Computed values

When KCdF3 (Pnma) at ambient pressure is measured, the volume is 16.13 Å³/atom (diffraction). LDA predicts that cubic KCdF₃ (at a pressure of 3 GPa) has a cell volume per atom of 15.4 Å³/atom. Measurements on Al0.5In0.5N (alloy, wurtzite, P63mc) find an optical gap of 2.56 eV (film, sputtered on sapphire, degenerate n-type 10^20-10^21 cm-3, Burstein-Moss shifted). GW (G0W0@PBE) predicts that InAlN₂ [P3m1] has a theoretical band gap of 1.24 eV. PBEsol predicts that Cr3AlB4 [Pmmm] has an average DOS within approximately ±0.2 eV of the Fermi level of 0.479 states/eV per atom. PBE predicts that MgPb₂S₂Se [Imm2] (biaxially strained by +1.5% in the (100) plane) has an electron effective mass m* of 0.24 m₀.